Ca3Ga8 (Immm, No. 71), Zn(Ga) (site 2 of 4), doped with 6.25% zinc
functional: revPBE
electronic density of states near the Fermi level (within about 0.4 eV): 0.345 states/eV per atom

PdPb4(110) (Ccce, No. 68), 5.9 Å thick layer
functional: DFT-PBEsol
remark: doubtful
electronic density of states near the Fermi level (within about 0.2 eV): 0.540 states/eV per atom

K2HgO2(100) (I4/mmm, No. 139), 7.8 Å thick layer
functional: HSE06@PBE
ionization potential (IP): 4.10 eV

Ti2CO(11-20) (R-3m, No. 166), 7.5 Å thick layer
functional: DFT-PBEsol
surface energy σ: 2.90 J/m2

ZrTiN2 (P-6m2), (11-20) surface, 7.6 Å film
functional: PW91
remark: doubtful: it includes the strain energy of another functional's geometry
surface energy σ: 2.69 J/m2

TaV4Cr (F-43m, No. 216), Mo(Ta), on 1 of 4 sublattice sites
functional: PET-OMat-S (machine-learned potential)
substitution energy E_sub: 0.39 eV

ordered In0.25Ga0.75P0.25Sb0.75 (R3m, No. 160)
functional: PW91
remark: doubtful: it includes the strain energy of another functional's geometry
formation energy per atom: -0.16 eV/atom

V2AlC MAX phase
functional: MACE-MPA-0 (machine-learned potential)
mean atomic volume: 12.1 Å³/atom

ordered Ti2CTe1.5Se0.5 (Amm2, No. 38)
functional: DFT (LDA)
remark: doubtful: it includes the strain energy of another functional's geometry
mixing energy relative to Ti2CTe2 and Ti2CSe2 in the I4/mmm structure: -2.007 meV per atom

MoTe2 (P2_1/m, No. 11), ultrathin sheet, 3-layer
functional: PBE+D3(BJ)
mean nearest-neighbour (NN) spacing: 2.724 angstrom
thickness between the outermost atoms: 17.36 angstrom
average layer spacing d_avg: 6.632 angstrom

monoclinic TiO(100), 5.3 Å thick layer
functional: DFT-PBEsol
electronic density of states near the Fermi level (within about 0.2 eV): 0.635 states/eV per atom

Cd6S3Te2Se (P31m)
functional: revPBE
harmonic mean of the directional hole effective masses: 0.203 m0

SrBiO2Cl(100) (Cmcm, No. 63), 11.4 Å thick layer
functional: PBE0
theoretical band gap E_g: 3.58 eV
measured: bulk SrBiO2Cl (Cmcm): band gap = 3.5 eV (powder)

ordered MgSn0.5Si0.5N2 (I-4, No. 82), neutral Va(Mg) (site 2 of 2), supercell of 32 atoms
functional: DFT (LDA)
net spin magnetization integrated over the cell: 2 μ_B
maximum site-projected spin moment: 0.523 μ_B

NbSiC2 (P63mc), Al substituting for Si, 1 in 8
functional: DFT-PBEsol
electronic density of states near the Fermi level (within about 0.4 eV): 0.376 states/eV per atom

ScInAlGaO6 (R3, No. 146)
functional: MACE-MPA-0 (machine-learned potential)
second-order elastic constant C44: 77.10 GPa
frequency of the highest optical mode at Γ in the computed cell: 647.5 cm^-1
Poisson's ratio ν_H in the Hill approximation: 0.308
aggregate compressional wave velocity V_P: 7.353 km/s
transverse sound velocity v_t of the polycrystalline aggregate: 3.875 km/s
Debye temperature derived from elastic moduli: 581.7 K

SnPbSe2 (P4/mmm, No. 123)
functional: DFT-r2SCAN
mixing energy relative to PbSe and SnSe in the Fm-3m structure: 7.817 meV per atom

ZrTe (P-6m2, No. 187), neutral Te(Zr), supercell of 36 atoms
functional: DFT-PBEsol
electronic density of states near the Fermi level (within about 0.4 eV): 0.354 states/eV per atom

Al8C3Si3 (P1, No. 1)
functional: DFT-PBEsol
unit-cell parameter a: 3.485 angstrom
lattice parameter b: 6.253 angstrom
length of lattice vector c: 9.752 angstrom

ordered GaSe0.5S0.5 (P-3m1, No. 164), ultrathin sheet, number of layers: 1
functional: PBE+D3(BJ)
remark: doubtful
E_vac − E_CBM: 3.67 eV

SnS(010) (Pnma, No. 62), 6.0 Å thick layer
functional: DFT-r2SCAN
E_vac − E_CBM: 4.26 eV
measured: SnS (Pnma): electron affinity = 3.65 eV (single crystal, 300 K, XPS and IPES)

BaYbPBr(11-20) (R3m, No. 160), 6.7 Å thick layer
functional: DFT-r2SCAN
remark: doubtful: it includes the strain energy of another functional's geometry
surface energy σ: 0.71 J/m2

Ge2SiC (R3m, No. 160), Ga(Si), on 1 of 7 sublattice sites
functional: DFT (LDA)
substitution energy E_sub: 0.07 eV

ordered Mg0.5Zn0.5Cl2 (C2/m, No. 12), ultrathin sheet, number of layers: 1
functional: HSE06@PBE
ionization potential (IP): 8.97 eV

ordered Ge0.25Si0.75 (Fmm2, No. 42), P(Si) (next to 1 Ge and 3 Si), doped with 8.33% phosphorus
functional: DFT-PBE
theoretical energy separation between the highest filled and lowest empty states: 0.000 eV

chalcopyrite AgGaS2 (I-42d)
functional: DFT-r2SCAN
mean atomic volume: 21.5 Å³/atom
measured: volume = 21.30 Å³/atom (diffraction)

HfGeO4 (Cmmm), (010) surface, 13.4 Å film
functional: DFT-PBEsol
E_vac − E_CBM: 6.27 eV

LaLuO3(001) (Pnma, No. 62), 8.7 Å thick layer
functional: PBE+D3(BJ)
theoretical band gap E_g: 3.30 eV
measured: LaLuO3 (Pnma): optical gap = 5.6 eV (at an unstated temperature, on a single crystal)

ZrSi2(001) (Cmcm, No. 63), 7.3 Å thick layer
functional: DFT-PBEsol
mean nearest-neighbour (NN) spacing: 2.512 angstrom
film thickness (nucleus to nucleus): 5.698 angstrom
shortest nearest-neighbor distance: 2.384 angstrom

ordered SrAl0.75Ga0.25Ge (P-6m2, No. 187)
functional: SevenNet-l3i5 (machine-learned potential)
mean atomic volume: 25.7 Å³/atom

ordered SnS0.5Se0.5 (P2_1/m, No. 11)
functional: GLLB-SC
theoretical band gap E_g: 1.07 eV

Sn4SeS3 (Pm-3m)
functional: PET-MAD-S 1.6 (machine-learned potential)
frequency of the highest optical mode at Γ in the computed cell: 99.38 cm^-1